## InGeAlTe₃ (space group P3m1)
SevenNet-0 (machine-learned potential) results
lowest zone-center optical phonon frequency (negative if imaginary): 36.83 1/cm

## famatinite Cu3SbS4 (space group I-42m), +2% uniaxial strain along [100], other dimensions held
SevenNet-l3i5 (machine-learned potential) results
lowest zone-center optical phonon frequency (negative if imaginary): 62.32 1/cm

## bismuth oxyselenide (space group I4/mmm), under +3.6% shear between [100] and [001]
PBEsol results
lowest zone-center optical phonon frequency (negative if imaginary): 51.10 1/cm
mean phonon thermal conductivity κph at a temperature of 300 K: 2.715 W/(m K)
basal-plane (⊥ c) lattice thermal conductivity at T = 300 K: 3.270 W/(m K)
lattice thermal conductivity parallel to c (300 K): 1.603 W/(m K)
mean κ_lat of the monoisotopic crystal at T = 300 K: 2.734 W/(m K)
observed: unstrained Bi2O2Se (I4/mmm): thermal conductivity = 1 W/(m K) (polycrystal, 295 K, measured total); unstrained Bi2O2Se (I4/mmm): thermal conductivity = 1.74 W/(m K) (single crystal, in the basal plane, 300 K, frequency-domain thermoreflectance), thermal conductivity = 0.92 W/(m K) (single crystal, along c, 300 K, frequency-domain thermoreflectance)

## Sc₂ZnAl₃ (space group R3̄m)
LDA results
lowest zone-center optical phonon frequency (negative if imaginary): 121.6 1/cm

## BaSrCa2P2O (space group I4mm), +1% uniaxial strain along [001], other dimensions held
MACE-MPA-0 (machine-learned potential) results
lowest zone-center optical phonon frequency (negative if imaginary): 74.80 1/cm

## Pt₅Ga (space group P6̄2m)
HSE06 results
lowest zone-center optical phonon frequency (negative if imaginary): 37.28 1/cm

## Ca₂LaTaO₆ (space group R3̄), under biaxial strain of -0.8% in the (0001) plane
PBEsol results
lowest zone-center optical phonon frequency (negative if imaginary): 116.8 1/cm
⟨ε∞⟩: 4.436
static refractive index n(0) averaged over directions: 2.106
signed birefringence (nε − nω): 0.003

## Ag₂InAuSn₂ (space group P4̄m2)
SevenNet-l3i5 (machine-learned potential) results
remark: doubtful: it relaxed to a cell whose proportions differ from the given one's by over 8%
lowest zone-center optical phonon frequency (negative if imaginary): -32.68 1/cm

## Sc4AsP2Te (space group Cmmm)
PBEsol results
lowest zone-center optical phonon frequency (negative if imaginary): 105.8 1/cm

## CdZn₅S₄Se₂ (space group P3m1), under +2.25% shear between [0001] and [112̄0]
PBEsol results
lowest zone-center optical phonon frequency (negative if imaginary): 31.15 1/cm
⟨ε∞⟩: 6.582
static refractive index n(0) averaged over directions: 2.566

## TlCu₃S₂ (space group C2/m)
PET-OMat-S (machine-learned potential) results
lowest zone-center optical phonon frequency (negative if imaginary): 27.42 1/cm

## Sr₂Hg₄AlInSi₂ (space group C2)
r2SCAN results
lowest zone-center optical phonon frequency (negative if imaginary): 26.17 1/cm

## Cu₂GaZn₃ (space group P4̄m2)
PBEsol results
lowest zone-center optical phonon frequency (negative if imaginary): 76.42 1/cm
ρab (phonon-limited, 300 K): 6.062 μΩ-cm
phonon-limited electrical resistivity ρc at 300 K: 6.519 μΩ-cm
electron-phonon mass enhancement parameter λ: 0.471
electronic mean free path at T = 300 K: 12.43 nm

## InAl3N3P (space group Pm)
PBEsol results
lowest zone-center optical phonon frequency (negative if imaginary): 102.8 1/cm

## K₂TeBr₄I₂ (space group I4/m)
r2SCAN results
lowest zone-center optical phonon frequency (negative if imaginary): 18.27 1/cm
⟨ε∞⟩: 4.105
static refractive index n(0) averaged over directions: 2.026
signed birefringence (nε − nω): 0.178

## Ti₄WCu₃ (space group P4/mmm)
PBEsol results
lowest zone-center optical phonon frequency (negative if imaginary): 74.98 1/cm

## Na₄RaP₂ (space group R3̄m), uniaxial [11̄00] strain of -3%
PBEsol results
lowest zone-center optical phonon frequency (negative if imaginary): 52.65 1/cm

## Ag₄TiTe₄ (space group I4̄2m)
GAM results
lowest zone-center optical phonon frequency (negative if imaginary): 27.37 1/cm

## CdHg₃STe₃ (space group Amm2), under biaxial strain of -0.8% in the (001) plane
GAM results
lowest zone-center optical phonon frequency (negative if imaginary): 14.60 1/cm

## TiAgCo₄ (space group F4̄3m)
r2SCAN results
remark: doubtful
lowest zone-center optical phonon frequency (negative if imaginary): 134.3 1/cm

## Ti3Mo2Si2C7 (space group R3m), -2.25% biaxial strain in the (0001) plane, other dimensions held
SevenNet-0 (machine-learned potential) results
lowest zone-center optical phonon frequency (negative if imaginary): -37.67 1/cm

## HgZn₄Te₅ (space group P3m1)
Stillinger-Weber (force field) results
lowest zone-center optical phonon frequency (negative if imaginary): 14.83 1/cm

## stannite CZGSe, under biaxial strain of +2% in the (001) plane
PBEsol results
lowest zone-center optical phonon frequency (negative if imaginary): 59.50 1/cm

## β-digallium triselenide (space group Cc), under biaxial strain of +1.6% in the (001) plane
r2SCAN results
lowest zone-center optical phonon frequency (negative if imaginary): 55.23 1/cm
⟨ε∞⟩: 6.822
static refractive index n(0) averaged over directions: 2.612
observed: unstrained Ga2Se3 (F-43m): refractive index = 2.7 (Wemple-DiDomenico fit to the index from reflectance below the gap); unstrained Ga2Se3 (phase not stated): electronic permittivity = 8.9

## CaBiAsO₆ (space group P312), (112̄0) biaxial strain, ε∥ = +1%, ε⊥ = 0
r2SCAN results
lowest zone-center optical phonon frequency (negative if imaginary): 109.3 1/cm
⟨ε∞⟩: 3.971
static refractive index n(0) averaged over directions: 1.993

## In₅SnSb₃Te (space group P1), uniaxial [010] strain of -1.2%
PBEsol results
lowest zone-center optical phonon frequency (negative if imaginary): 43.56 1/cm

## YHOSe (space group P21/m)
PBEsol results
lowest zone-center optical phonon frequency (negative if imaginary): 92.23 1/cm

## Ni₆GaAs (space group P4/mmm)
PET-OMat-S (machine-learned potential) results
lowest zone-center optical phonon frequency (negative if imaginary): 122.6 1/cm

## Sc₄SbS₄ (space group I4/m)
PBEsol results
lowest zone-center optical phonon frequency (negative if imaginary): 64.00 1/cm
ρab (phonon-limited, 300 K): 47.71 μΩ-cm
phonon-limited electrical resistivity ρc at 300 K: 29.12 μΩ-cm
electron-phonon mass enhancement parameter λ: 0.258
electronic mean free path at T = 300 K: 8.118 nm

## In₅PAs₄ (space group I4̄m2), under biaxial strain of +2.4% in the (001) plane
PBEsol results
lowest zone-center optical phonon frequency (negative if imaginary): 43.73 1/cm

## Ca₂Cu₃ (space group P3̄m1)
PBEsol results
lowest zone-center optical phonon frequency (negative if imaginary): 86.21 1/cm
ρab (phonon-limited, 300 K): 7.356 μΩ-cm
phonon-limited electrical resistivity ρc at 300 K: 12.55 μΩ-cm
electron-phonon mass enhancement parameter λ: 0.212
electronic mean free path at T = 300 K: 15.25 nm

## BaSrBi₂O₂Te₃ (space group Cm), using the BaSrBi₂O₂Se₃ cell parameters
PBEsol results
lowest zone-center optical phonon frequency (negative if imaginary): 54.29 1/cm